Computed values

[HSE] β-GaSe [P63/mmc]: calculated E_gap = 1.66 eV [measured: band gap = 2.0 eV]
[PET-MAD-S 1.6 (machine-learned potential)] SnPbSi₆C₄Ge₄ [Pm, monoclinic]: bulk modulus B = 102 GPa
[PET-OMat-S (machine-learned potential)] ordered Cu₂Sb₀.₅As₀.₅ [P4mm, tetragonal], Ga_As center, 1 in 4: substitutional energy = -0.11 eV
[r²SCAN] VFe [Pm-3m], (110) surface, 6.0 Å film (remark: doubtful: it includes the strain energy of another functional's geometry): surface energy γ = 2.50 J m-2
[GGA-PBEsol] HfCd [P4/nmm, tetragonal], (110) face, 4.3 Å film: work function = 3.84 eV
[HSE06@PBE] ordered Mg₀.₇₅Zn₀.₂₅O [C2/m, monoclinic]: calculated largest energy gap near the Fermi level = 5.150 eV, calculated gap between the highest occupied and lowest unoccupied levels = 5.150 eV
[rev-vdW-DF2] GST-124 [R3m, rhombohedral], free-standing 2D crystal, 1 layer (remark: doubtful): E_vac − E_CBM = 4.38 eV
[GGA-PBEsol] 4H-ZnS [P63mc], In substituting for Zn (site 1 of 2), 1 in 16 (remark: doubtful: the moment doesn't fit the electron count, so bands are partly filled on this k-mesh): net μ_spin per cell = 0.667 μ_B, highest spin moment of any atom = 0.114 μ_B
[rev-vdW-DF2] 1T-hafnium disulphide, free-standing 2D crystal, 2 layers: E_vac − E_CBM = 5.36 eV
[GGA-PBE] Li₃AlGa₂O₆ [C2/m, monoclinic]: harmonic mean of the directional hole effective masses = 1.556 m_e
[rev-vdW-DF2] ordered In₀.₅Ga₀.₅AlSe₃ [R3, rhombohedral], neutral Hᵢ center, 30-atom cell, from the pure elements (remark: doubtful: it includes the strain energy of another functional's geometry): formation enthalpy = 1.26 eV
[GGA-PBEsol] InGa2As3 [P3m1], (11-20) surface, 6.2 Å film: E_vac − E_CBM = 4.75 eV
[r2SCAN+rVV10] titanium(III) oxybromide [Pmmn, orthorhombic], free-standing 2D crystal, 2 layers: near-Fermi-level density of states (DOS, window half-width ≈ 0.2 eV) = 0.514 states/eV per atom
[LDA] platinum digermanide [Pnnm, orthorhombic]: near-Fermi-level density of states (DOS, window half-width ≈ 0.2 eV) = 0.373 states/eV per atom
[HSE06@PBE] α-quartz GeO2 [P3121], (0001) surface, 9.6 Å film: calculated E_gap = 5.10 eV [measured: bulk GeO2 (hexagonal, quartz type, P3121): band gap = 6.6 eV]
[LAK] Na3BiO4 [P2/c] (remark: doubtful: it includes the strain energy of another functional's geometry): ΔHf = -1.57 eV atom⁻¹ [measured: formation enthalpy = -291 kcal/mol (298 K)]
[GGA-PBE] rock-salt magnesium sulphide [Fm3̄m, cubic], (001) face, 13.1 Å film: mean NN distance = 2.570 Å, distance between the top and bottom atomic planes of the slab = 10.60 Å, minimum distance between any two atoms = 2.509 Å
[GGA-PBE] cobalt metal, (0001)-oriented film, about 12 Å thick, with Pd for the outermost Co: work function = 4.98 eV
[r²SCAN] SbTe2I [Pmma], neutral Sb vacancy, 32-atom cell, from the pure elements (remark: doubtful): formation enthalpy = 0.79 eV
[GGA-PBE] titania-B, (001) face, 12.7 Å film: mean NN distance = 1.865 Å, distance between the top and bottom atomic planes of the slab = 11.01 Å, minimum distance between any two atoms = 1.790 Å
[PBE+D3(BJ)] VSeS [P-6m2]: near-Fermi-level density of states (DOS, window half-width ≈ 0.4 eV) = 0.494 states/eV per atom, near-EF spin polarization = -14.10 %, highest spin moment of any atom = 0.710 μ_B
[RPBE+D3] 4H-tin(IV) sulfide [P6₃mc, hexagonal], free-standing 2D crystal, 2 layers: E_vac − E_CBM = 5.12 eV [measured: SnS2 (P-3m1): electron affinity = 4.16 eV (single crystal, 300 K, slight surface contamination, possible band bending, XPS and IPES)]
[PBE+D3(BJ)] MgCd₂Zn₃O₆ [Cm, monoclinic], In_Cd center (site 2 of 2), 1 in 6 (remark: doubtful: it includes the strain energy of another functional's geometry): substitutional energy = -0.82 eV
[optB88-vdW] In₂GaTe₂Se [P3m1, trigonal], Ge_Ga center, 1 in 4: near-Fermi-level density of states (DOS, window half-width ≈ 0.4 eV) = 0.429 states/eV per atom